Computed values

Crystal  Space group  System  Functional  Result  measured
WSSe  Pm  -  GW (G₀W₀@PBE)  theoretical E$_{gap}$ 1.34 eV  WSSe (P3m1): optical gap 1.84 eV (film, 1 layer, photoluminescence band centre)
Ag$_2$In$_3$  P-3m1  (10-10) surface, 4.1 Å thin film  vdW-DF-cx  density of states N(E) averaged over approximately E$_F$ ± 0.2 eV 0.681 states/eV per atom  -
β-brass (CuZn)  -  (110) surface, 12.4 Å thin film  PET-OMat-S (machine-learned potential)  surface formation energy 1.12 J/m²  -
SnTiGe4Si2O16  Pmm2  -  MACE-MPA-0 (machine-learned potential)  arithmetic mean of the Voigt and Reuss shear moduli 131.1 GPa; VRH Young's modulus 326.6 GPa; ω$_{max}$(Γ) of the simulation cell 852.6 cm⁻¹; mixing energy relative to SnGe$_2$SiO$_8$ and TiGe$_2$SiO$_8$ in the Pmmn structure 2.542 meV atom⁻¹; Poisson's ratio ν$_H$ in the Hill approximation 0.246; polycrystalline longitudinal sound velocity 8.432 km s⁻¹  -
Fe  Fm-3m  -  MEAM (force field)  volume 11.3 Å³ per atom  Fe (Im-3m): volume 11.73 Å³/atom (diffraction)
HfSSe  C2/m  sheet, number of layers: 3  rev-vdW-DF2  CBM depth below vacuum 5.38 eV  -
tetragonal barium tetrafluorostannate  -  -  PBE+D3  theoretical widest DOS gap near the Fermi level E$_F$ 3.536 eV; theoretical HOMO-LUMO gap 3.536 eV  -
CuNi$_3$  -  (111) film, ≈8 Å thick, Cu → Ag substitution at the outermost Cu sites  PBEsol  density of states N(E) averaged over approximately E$_F$ ± 0.2 eV 1.321 states/eV per atom; spin polarization P close to the Fermi level -65.83 %; max. atomic spin moment m$_s$ 0.543 μB  -